| formula | symmetry | system | functional | remark | calculated band gap Eg [eV] | observed |
|---|---|---|---|---|---|---|
| MgSe₂Te₃Zn₄ | R3m, rhombohedral | ε_[11-20] = -1%, uniaxial | vdW-DF-C09 | - | 0.72 | - |
| KSe₂Ta | P6₃/mmc, hexagonal | - | DFT-PBEsol | - | 0.67 | - |
| InLiO₂ | P6₃/mmc, hexagonal | - | CAM-B3LYP | - | 6.35 | InLiO2 (I41/amd): optical gap 4.0 eV (from a Tauc plot, at an unstated temperature, by diffuse reflectance, on a powder) |
| PuGa2 | P6/mmm | +0.75% biaxial strain in the (11-20) plane | mTASK | - | 0.00 | - |
| CsAcSe2 | P63/mmc | - | HSEsol | - | 3.19 | - |
| CaPdCuGa2 | I-4m2 | at 2.5 GPa | HSE03 | - | 0.00 | - |
| Mo₂S₆Sn | P3m1, trigonal | - | HSE06+D3(BJ) | - | 0.62 | - |
| Ag₂MgSiTe₄ | I-42m, tetragonal | ε_[110] = -0.5%, uniaxial | M08-SO | - | 3.00 | - |
| Ru5Rh3 | Im-3m | on the lattice of Ru5Co3 | DFT-PBEsol | - | 0.00 | - |
| Hf₂Pd₁₂ScTi | I4/mmm, tetragonal | ε_[100] = -1.5%, uniaxial | WC | - | 0.00 | - |
| PdNi3Au3In3 | P3m1 | - | hybrid DFT (HSE06) | - | 0.00 | - |
| MnRu₅Si₄ | P4/mmm, tetragonal | - | r2SCAN+rVV10 | not the ground state | 0.00 | - |
| CuGaN₂Se₆ | P-31c, trigonal | - | HSE06+D3(BJ) | - | 0.00 | - |
| Br₆In₂KSc | R3, rhombohedral | at 6 GPa | evGW@r2SCAN | - | 4.47 | - |
| Li₂MgSiTe₄ | I-4, tetragonal | cell parameters taken from Li₂MgGeTe₄ | hybrid DFT (HSE06) | - | 2.61 | - |
| Al₄CoTa₂ | Cm, monoclinic | - | HSE12s | - | 0.00 | - |
| HfSSe₂TaTe | Pm, monoclinic | -1.2% equibiaxial strain in (001) | hybrid DFT (HSE06) | - | 0.00 | - |
| BSb | P42/mnm | +2.4% shear strain between [110] and [001] | SOGGA11-X | - | 2.76 | - |
| C₈Cr₃Hf₂Ta₃ | P2/m, monoclinic | ε_[001] = +4.5%, uniaxial | hybrid DFT (HSE06) | - | 0.00 | - |
| V6Ga2C | I4/mmm | +1.5% biaxial strain in the (100) plane, other dimensions held | BEEF-vdW | - | 0.00 | - |
| AsLiMgPt | F-43m, cubic | - | hybrid DFT (HSE06) | - | 0.00 | - |
| AlAsIn₂P₂ | P3m1, trigonal | - | HSEsol | - | 1.29 | - |
| C₅₄H₅₈Si₂ | P-1, triclinic | - | PBE0 | - | 1.67 | - |
| K₂S₃ (dipotassium trisulfide) | Cmc2₁, orthorhombic | +2.4% axial strain along [100] at fixed cross-section | HSE12 | - | 2.76 | - |
| CTe₂ (carbon ditelluride) | P4₁2₁2, tetragonal | at 2 GPa | HISS | - | 0.56 | - |
| SnCd3STe3 | P3m1 | -0.8% biaxial strain in the (11-20) plane | Hartree-Fock | - | 5.39 | - |
| C₁₆H₄Br₄N₄ | P-1, triclinic | - | vdW-DF2 | - | 1.57 | - |
| HgCd4SeTe4 | Cm | at 4.5 GPa | B1WC | - | 1.19 | - |
| Al₃CuNiPdZr₃ | P-6, hexagonal | (11-20) plane strained biaxially by +1.5%, remaining dimensions unchanged | HSEsol+SOC | - | 0.00 | - |
| C₂Se₂SnTi₃ | P3m1, trigonal | - | LAK | - | 0.00 | - |
| wurtzite cadmium(II) selenide | P6₃mc, hexagonal | +4.5% [11-20]/[0001] shear strain | PBE0-1/3 | - | 2.65 | unstrained CdSe (P63mc): band gap 1.74 eV (300 K) |
| O₆Sc₂Sr₃ | I4/mmm, tetragonal | - | RS-DDH | - | 4.75 | - |